DFT results

According to GW (G0W0 from PBEsol), corundum-type In₂S₃ (biaxial ε∥ = +3%, (11-20) plane) has a theoretical bandgap energy of 0.82 eV. Experiment gives unstrained In2S3 (I41/amd) a band gap of 2.12 eV (powder, optical characterisation).